gamma-N, 1 GPa; DD-PBE0; computed direct gap Eg,dir 13.78 eV [measured: N2 (Pa-3): optical gap = 8.5 eV (film, 6 K, VUV absorption)]
Al2HgO4 (No. 111); B3PW91; computed direct gap Eg,dir 3.394 eV
SnPb4S2Se3 (No. 166), ε_biax = +2% in the (0001) plane; HSE; computed direct gap Eg,dir 0.677 eV
InAuGeSe2S2 (No. 5), -1.6% strain applied along the [100] axis; HSE; computed direct gap Eg,dir 1.729 eV; directional harmonic mean hole mass ⟨1/mh*⟩⁻¹ 0.346 m0; E(ε) − E(0) 1.616 meV/atom; σ_uniaxial (tensile > 0) -1.242 GPa
Al2Tl2Se3S (No. 6); HSE; computed direct gap Eg,dir 3.242 eV; median optical excitation energy 5.794 eV
C31H19N3 (No. 9), 3 GPa; HSE06+D3(BJ); computed direct gap Eg,dir 2.894 eV; directional harmonic mean hole mass ⟨1/mh*⟩⁻¹ 2.194 m0
PbNiLuLi (No. 216), ε_biax = +1% in the (001) plane; HSE (remark: doubtful: the k-points may have missed a band edge, or a crossing of bands); computed direct gap Eg,dir 0.987 eV
SnZrFr8Te8 (No. 38); HSE; computed direct gap Eg,dir 2.256 eV
C2H6N10O2 (No. 2), 1.5 GPa; GW (G0W0@HSE06); computed direct gap Eg,dir 6.113 eV
HfPb2O4 (No. 139), 15 GPa; GLLB-SC; computed direct gap Eg,dir 3.502 eV
Ti2SiGeO8 (No. 119); DSH; computed direct gap Eg,dir 5.320 eV
Pb3SeTe2 (No. 15); r²SCAN; computed direct gap Eg,dir 0.914 eV
SnAlCuSe4 (No. 74); HSE; computed direct gap Eg,dir 0.891 eV; median optical excitation energy 4.917 eV
Zn2LiGaSe4 (Amm2); HSE; computed direct gap Eg,dir 1.201 eV; median optical excitation energy 6.447 eV
CdZnCs4Sb2H2 (No. 6), +1% strain applied along the [001] axis; WC; computed direct gap Eg,dir 1.278 eV
ZnHg3STe3 (No. 160), [11-20], [0001] shear strain component = +5.4%; HSE (remark: doubtful: the cell may not be fully relaxed); computed direct gap Eg,dir 0.542 eV
hexagonal HgO, (10-10) in-plane biaxial strain of +1.5%, no out-of-plane cell relaxation; r²SCAN-L; computed direct gap Eg,dir 1.695 eV
ZnNa2SiSe4 (No. 121); HSE; computed direct gap Eg,dir 2.504 eV; median optical excitation energy 7.016 eV
RbAsF4 (No. 5); DSH; computed direct gap Eg,dir 9.307 eV
Al2In3B3P8 (No. 16), ε_biax = +1% in the (010) plane; M08-HX; computed direct gap Eg,dir 3.253 eV
NaYO2 (No. 194), fixed YAgO2 cell; PBE0; computed direct gap Eg,dir 4.180 eV
normal spinel SnMg2O4; GGA-PBEsol; computed direct gap Eg,dir 1.982 eV
Ga2SeS (No. 10); DD-RSH-CAM; computed direct gap Eg,dir 2.554 eV
MoSr3O6 (No. 12), -1.5% strain applied along the [010] axis; GW (G0W0@r²SCAN); computed direct gap Eg,dir 4.171 eV